Calculated properties

Calculations on InAsAl2P4 (P3m1) with PBEsol yield an E_f of -0.20 eV/atom.
Calculations on HgO (P3221) (+0.75% biaxial strain in the (0001) plane) with MACE-MPA-0+D3(BJ) (machine-learned potential) yield a total energy per atom referenced to zero strain of 0.362 meV atom⁻¹ and an average in-plane stress (tensile positive) of 0.454 GPa.
With PET-OMat-S (machine-learned potential), we obtain for orthorhombic InNi₂Sb (Pmma) (under uniaxial strain of +2% in the [001] direction, other dimensions fixed) a total energy per atom referenced to zero strain of 2.856 meV atom⁻¹ and a stress along the uniaxial loading direction (positive for tension) of 2.591 GPa.
With PBEsol, we obtain for orthorhombic Ca₂BaSb₂ (Cmc2₁) a cell volume per atom of 35.1 Å3/atom.
When VN (Fm-3m) is measured, the volume is 8.79 Å³/atom (diffraction). Calculations on rock-salt VN with LAK yield a cell volume per atom of 8.9 Å3/atom.
With r²SCAN, we obtain for TiWN (Cm) a unit-cell edge length a of 5.121 angstrom, a lattice constant b of 8.887 angstrom, a unit cell dimension c of 4.778 angstrom, a volumetric mass density of 11.26 g/cm^3, a mean nearest-neighbour distance of 2.077 angstrom and a cell angle beta (conventional cell) of 90.24 degrees.
Calculations on ReVS4 (P-3m1) with r2SCAN+rVV10 yield a DOS within ~0.4 eV of EF of 0.503 states/eV per atom, a spin polarization ratio near the Fermi energy of 0.57 % and a largest atomic spin magnetic moment of 0.835 μ_B.
Calculations on CaMg2Bi2 (P-3m1) with SevenNet-0 (machine-learned potential) yield a lowest zone-center optical phonon frequency (negative if imaginary) of 49.61 cm-1.
With GFN1-xTB (tight binding), we obtain for CuPt-ordered InGaP2 (R3m) (at 3 GPa) a cell volume per atom of 23.2 Å3/atom.
With PBE+D3(BJ), we obtain for orthorhombic SbNbCl₄I₄ (Pmmm) a cell volume per atom of 30.8 Å3/atom.
With PBEsol, we obtain for trigonal AlGaInP₃ (P3m1) a cell volume per atom of 21.9 Å3/atom.
With optB88-vdW, we obtain for W3MoSe8 (Cmcm) (remark: doubtful: it includes the strain energy of another functional's geometry) an E_f of -0.50 eV/atom.